1. YInF$_{6}$ (space group Fm-3m, No. 225): hybrid DFT (HSE06) calculated minimum direct band gap 8.246 eV
2. Li$_{2}$MgI$_{4}$ (space group Cmmm, No. 65), on the lattice of Li2CdI4: DFT (r2SCAN) calculated minimum direct band gap 4.176 eV
3. Ba$_{2}$PbSnSe$_{3}$S (space group Pm, No. 6), +1% uniaxial strain along [001]: hybrid DFT (HSE06) calculated minimum direct band gap 1.803 eV
4. MgZn$_{2}$O$_{3}$ (space group P-4m2, No. 115): HISS+SOC calculated minimum direct band gap 3.869 eV; vs expt.: MgZn2O3 (alloy, P63mc): band gap 3.99 eV (film, optical transmission)
5. B4NPAs2 (space group Pm): rSCAN calculated minimum direct band gap 0.407 eV
6. ThO$_{2}$ (space group Fm-3m, No. 225), -2.25% uniaxial strain along [111]: hybrid DFT (HSE06) calculated minimum direct band gap 6.250 eV; vs expt.: unstrained ThO2 (fluorite (cubic), Fm-3m): band gap 5.4 eV (single crystal, spectroscopic ellipsometry)
7. Mg$_{2}$AuGaSe$_{4}$ (space group I-42m, No. 121), at 6 GPa: MS1 calculated minimum direct band gap 1.514 eV
8. ScInAlN$_{3}$ (space group P3m1, No. 156), -2.25% uniaxial strain along [1-100]: hybrid DFT (HSE06) calculated minimum direct band gap 3.357 eV
9. NaLiZn$_{2}$I$_{6}$ (space group Cm, No. 8): hybrid DFT (HSE06) calculated minimum direct band gap 3.575 eV
10. InAlSe$_{3}$ (space group C2/m, No. 12), at 3 GPa: mTASK calculated minimum direct band gap 1.781 eV
11. dehydroxylated pyrophyllite (Al2Si4O11) (space group P-1), +1.5% uniaxial strain along [010], other dimensions held: HSE06+D3(BJ) calculated minimum direct band gap 6.144 eV, strain-induced change in total energy 1.818 meV atom⁻¹, uniaxial tensile stress (negative in compression) 3.079 GPa
12. HfZrRh$_{2}$P$_{2}$ (space group R3m, No. 160): hybrid DFT (HSE06) calculated minimum direct band gap 2.050 eV, harmonic mean of the directional hole effective masses 0.307 m0
13. MgZnO$_{2}$ (space group P4/mmm, No. 123), -1% uniaxial strain along [110]: SCAN+rVV10 calculated minimum direct band gap 3.698 eV; vs expt.: MgZnO2 (alloy, P63mc): band gap 4.5 eV (film)
14. half-Heusler ZrPtSn, +1.5% uniaxial strain along [001]: DSH calculated minimum direct band gap 1.737 eV
15. Al$_{6}$N$_{5}$As (space group P31m, No. 157): HISS calculated minimum direct band gap 4.740 eV
16. CsCdTlCl$_{6}$ (space group P312, No. 149), +1.5% biaxial strain in the (0001) plane: rev-vdW-DF2 calculated minimum direct band gap 2.086 eV
17. Sc$_{2}$InAlN$_{4}$ (space group C2/m, No. 12), -2.4% uniaxial strain along [100]: BEEF-vdW calculated minimum direct band gap 2.046 eV
18. AlB$_{2}$N$_{3}$ (space group I-4m2, No. 119), at 6 GPa: optPBE-vdW calculated minimum direct band gap 3.799 eV
19. ZrGeO$_{4}$ (space group Cmmm, No. 65), at 2 GPa: N12 calculated minimum direct band gap 1.641 eV
20. Ba2WO5 (space group Pnma), +3.6% uniaxial strain along [100]: RS-DDH calculated minimum direct band gap 5.066 eV; vs expt.: unstrained Ba2WO5 (Pnma): band gap 3.9 eV (powder, UV-vis diffuse reflectance)
21. In$_{2}$Al$_{3}$N$_{5}$ (space group R-3m, No. 166), at 7.5 GPa: DFT (LDA) calculated minimum direct band gap 2.665 eV
22. Li$_{3}$PSSe$_{3}$ (space group Cm, No. 8): hybrid DFT (HSE06) calculated minimum direct band gap 3.121 eV
23. Si5C (space group Imm2): hybrid DFT (HSE06) (remark: doubtful) calculated minimum direct band gap 0.296 eV
24. ZnAl2Se4 (space group I-42m): hybrid DFT (HSE06) calculated minimum direct band gap 3.080 eV; vs expt.: ZnAl2Se4 (I-4): band gap 3.52 eV (at 13 K, by optical spectroscopy, on a single crystal)